Computed values

When NaB4F13 (space group #1) is calculated with DFT (r2SCAN), the volume is 12.8 A^3/atom.

When SnSb2Te4 (space group #166) is calculated with r2SCAN+rVV10, the volume is 32.5 A^3/atom. Measurements on it find a volume of 31.94 Å³/atom (diffraction).

We ran r2SCAN+rVV10 on Cs4TlBr5 (space group #166) and found that its volume is 37.1 A^3/atom.

We ran r2SCAN+U on LiMn4O8 (space group #88) and found that its volume is 9.2 A^3/atom. Experiment gives LiMn4O8 (P213) a volume of 10.42 Å³/atom (293 K, diffraction).

When TlLaOSe (space group #12) is calculated with DFT (r2SCAN), the volume is 25.6 A^3/atom.

We ran r2SCAN+rVV10 on InSBr (space group P3m1) and found that its volume is 26.1 A^3/atom.

When Mn4SbAs3 (space group #187) is calculated with DFT (r2SCAN), the volume is 18.5 A^3/atom.

We ran DFT (PBE) on TaWMo2 (space group Fm-3m) and found that its volume is 16.4 A^3/atom.

When Lu2ZrS4 (space group #10) is calculated with DFT (r2SCAN), the volume is 21.1 A^3/atom.

When chalcopyrite silver aluminum telluride is calculated with hybrid DFT (HSE06), the volume is 30.8 A^3/atom. Experiment gives it a volume of 29.31 Å³/atom (diffraction).

We ran r2SCAN+U on Mn2FeOF5 (space group #113) and found that its volume is 12.3 A^3/atom.

When BaCo2O4 (space group #46) is calculated with PBE+U, the volume is 15.6 A^3/atom.

We ran DFT (r2SCAN) on Ca5P8 (space group #12) and found that its volume is 22.5 A^3/atom.

When Mg(OH)2·H2O (space group #9) is calculated with r2SCAN+D3, the volume is 6.8 A^3/atom.

We ran DFT (r2SCAN) on GeSi2As (space group #164) and found that its volume is 22.6 A^3/atom.

When Rb3FeO3 (space group #11) is calculated with DFT (r2SCAN), the volume is 22.9 A^3/atom.

When Cu4FeCr3O8 (space group #166) is calculated with r2SCAN+U, the volume is 11.1 A^3/atom.

When Li4CuOF4 (space group #129) is calculated with DFT (r2SCAN), the volume is 8.4 A^3/atom.

When FeWCl5 (space group #12) is calculated with r2SCAN+U+rVV10, the volume is 23.3 A^3/atom. In experiments on FeWCl5 (C2/c), the volume is 22.21 Å³/atom (298 K, diffraction).

When Nd2SbO2 (space group #139) is calculated with DFT (r2SCAN), the volume is 21.9 A^3/atom.

When GdLuGa2Al4 (space group #123) is calculated with DFT (r2SCAN), the volume is 18.5 A^3/atom.

We ran DFT (r2SCAN) on La2MnNi3 (space group #166) and found that its volume is 17.3 A^3/atom.

When LiTa2B6 (space group #191) is calculated with DFT (PBE), the volume is 8.9 A^3/atom.

When LiCrVTe3 (space group #162) is calculated with r2SCAN+rVV10, the volume is 22.5 A^3/atom.